Simulation summary

Within rev-vdW-DF2, Hf2ZrSe4Te2 in Cm (on the lattice of Hf2TiSe4Te2) is found to have an electronic density of states near the Fermi level (within about 0.2 eV) of 0.223 states/eV per atom.

AlB2-type molybdenum diboride (under uniaxial strain of -1% in the [1-100] direction) was studied in DFT (LDA), where its electronic density of states near the Fermi level (within about 0.2 eV) equals 0.469 states/eV per atom, its mean carrier speed at the Fermi energy equals 6.712 10⁵ m/s, its ΔE vs. the undeformed cell equals 1.376 meV atom⁻¹ and its longitudinal stress in uniaxial tension (+) or compression (−) equals -5.254 GPa.

Zn2Pb2S3Se in R3m, no. 160 was studied in MACE-MPA-0+D3(BJ) (machine-learned potential), where its elastic stiffness constant C44 equals 33.34 GPa, its Poisson's ratio (Voigt–Reuss–Hill average) equals 0.378, its v_L (polycrystal) equals 3.719 km/s, its speed of sound (shear waves, polycrystal) equals 1.647 km/s and its Debye temperature derived from elastic moduli equals 200.2 K.

Within DFT-PBEsol, AgTeS2 in Pmn21, no. 31 (+1% (010) biaxial strain) (remark: doubtful: the average over energy may be far from the value at the Fermi level itself, and can even change the other way) is found to have an electronic density of states near the Fermi level (within about 0.2 eV) of 0.241 states/eV per atom.

Within DFT-HSE06, CuRu2Hf in P4/mmm, no. 123 is found to have an electronic density of states near the Fermi level (within about 0.2 eV) of 0.619 states/eV per atom and a mean carrier speed at the Fermi energy of 7.021 10⁵ m/s.

As measured, unstrained Si (diamond cubic, Fd-3m) has a highest zone-centre phonon of 520 cm⁻¹ (single crystal, micro-Raman). Within DFT-HSE06, Si (silicon) in C2/m, no. 12 (under biaxial strain of +3.6% in the (010) plane, other dimensions fixed) (remark: without LO-TO splitting) is found to have an ω_max(Γ) of 509 1/cm.

Within HSE06+BSE, MgGa2GeO6 in R3 (on the lattice of MgGa2SnO6) is found to have a reflectivity R(λ = 589 nm) of 12.35 % and a 589 nm refractive index of 2.083.

RhRuTiB in F-43m, no. 216 was studied in DFT-r2SCAN, where its Poisson's ratio (Voigt–Reuss–Hill average) equals 0.336, its v_L (polycrystal) equals 6.630 km/s, its speed of sound (shear waves, polycrystal) equals 3.295 km/s and its Debye temperature derived from elastic moduli equals 479.3 K.

double perovskite strontium aluminum niobate was studied in GLLB-SC (remark: doubtful), where its directionally averaged hole effective mass (harmonic mean) equals 1.430 mₑ.

Co2CrTe4 in C2/m, no. 12 (fixed CrRh2Te4 cell) was studied in v2-sregTM, where its electronic density of states near the Fermi level (within about 0.2 eV) equals 0.410 states/eV per atom, its spin polarisation in the vicinity of the Fermi level equals 71.78 % and its maximum local spin moment equals 3.125 Bohr magnetons.

Within rev-vdW-DF2, Pt5SSe8Te in P3m1 (+2.25% biaxial strain in the (0001) plane, other dimensions held) is found to have an electronic density of states near the Fermi level (within about 0.4 eV) of 0.317 states/eV per atom, a ΔE vs. the undeformed cell of 14.22 meV atom⁻¹ and an average of the two in-plane principal stresses (tension taken as positive) of 4.759 GPa.

CuRu4Mo in I422, no. 97 (fixed MoCo4Cu cell) was studied in DFT-r2SCAN, where its average distance from each atom to its closest neighbor equals 2.372 Å and its avg. NN distance at the Ru site (5 neighbors) equals 2.426 Å.

BiCrCl6 in C2 (spins parallel) was studied in r2SCAN+rVV10, where its volume equals 26.6 A^3/atom.

Within MACE-MPA-0 (machine-learned potential), AlScSrSe4 in P4/nbm, no. 125 is found to have a B_0 of 28 GPa.

Within DFT-r2SCAN, Ni2CuSe6 in C2/m (-1% uniaxial strain along [010]) (remark: doubtful: it relaxed to a cell whose proportions differ from the given one's by over 8%) is found to have a volume of 18.9 A^3/atom.

Co5FeMn6 in Immm, no. 71 was studied in MACE-MPA-0 (machine-learned potential) (remark: without LO-TO splitting), where its ω_max(Γ) equals 268 1/cm.

Within DFT-r2SCAN, Zn3MgSeSTe2 in Cm, no. 8 is found to have a volume of 25.6 A^3/atom.

Within DFT-PBEsol, Ir2Ti4Si3Ge in Amm2, no. 38 is found to have a volume of 14.6 A^3/atom.

Within vdW-DF3-opt1, Ni6BBi2 in Fm-3m, no. 225 (under uniaxial strain of +1% in the [110] direction) is found to have an electronic density of states near the Fermi level (within about 0.2 eV) of 0.905 states/eV per atom.

Within SCAN, SnCs2Cl2At2 in I4/mmm, no. 139 (pressure: 1 GPa) is found to have a volume of 41.1 A^3/atom.

Experimentally, HgF (I4/mmm) has a volume of 18.25 Å³/atom (diffraction). Within r2SCAN+D3(BJ), HgF (mercurous fluoride) in F-43m, no. 216 is found to have a volume of 21.4 A^3/atom.

TiSTe in P3m1, no. 156 (fixed HfSTe cell) was studied in HSE06+D3(BJ), where its theoretical smallest direct gap equals 0.473 eV.

Within LAK, FeCrV in P4/nmm, no. 129 (remark: doubtful) is found to have an E_f of 0.13 eV atom⁻¹.

Pb2In6Ba in P4/mmm, no. 123 was studied in AM05 (remark: doubtful: it includes the strain energy of another functional's geometry), where its E_f equals -0.12 eV atom⁻¹.

Within r2SCAN+rVV10, HgGeS in P3m1 is found to have a lattice parameter along the a axis of 3.439 Å, a cell parameter along the c axis of 7.340 Å, a ρ_calc of 6.744 g/cc and an average distance from each atom to its closest neighbor of 2.748 Å.

GaPd2Ti2Sb in Ama2, no. 40 was studied in DFT-HSE06, where its theoretical smallest direct gap equals 0.891 eV.

LaAu2Li2 in I4/mmm was studied in DFT-HSE06, where its theoretical E_gap equals 0.00 eV.

Within DFT-r2SCAN, SnGe11 in C222 is found to have a lattice parameter along the a axis of 5.754 Å, a cell length b of 17.25 Å, a cell parameter along the c axis of 5.753 Å, a ρ_calc of 5.337 g/cc, an average distance from each atom to its closest neighbor of 2.476 Å and a distance from germanium to the closest atom in its first coordination shell of 2.460 Å.

Within DFT-r2SCAN, MnCrGe in P63/mmc, no. 194 is found to have an electronic density of states near the Fermi level (within about 0.2 eV) of 0.451 states/eV per atom, a spin polarisation in the vicinity of the Fermi level of 37.66 % and a maximum local spin moment of 3.074 Bohr magnetons.

Within SevenNet-l3i5 (machine-learned potential), Pd7Mo in P-6m2, no. 187 is found to have an elastic stiffness constant C44 of 39.67 GPa, a Poisson's ratio (Voigt–Reuss–Hill average) of 0.377, a v_L (polycrystal) of 4.571 km/s, a speed of sound (shear waves, polycrystal) of 2.028 km/s and a Debye temperature derived from elastic moduli of 274.0 K.

Within DFT-PBEsol, ZnCdCa2Se4 in Pmm2, no. 25 is found to have an onset of the high-absorption region (α ≥ 10/μm) of 2.855 eV, a reflectivity R(λ = 589 nm) of 21.59 %, a 589 nm refractive index of 2.718, an extinction coefficient at 589 nm of 0.207, a 193 nm refractive index of 1.724 and an extinction coefficient at 193 nm of 1.651.

Within OFR2, SnZnAsP in I212121, no. 24 is found to have an effective mass of electrons of 0.04 mₑ.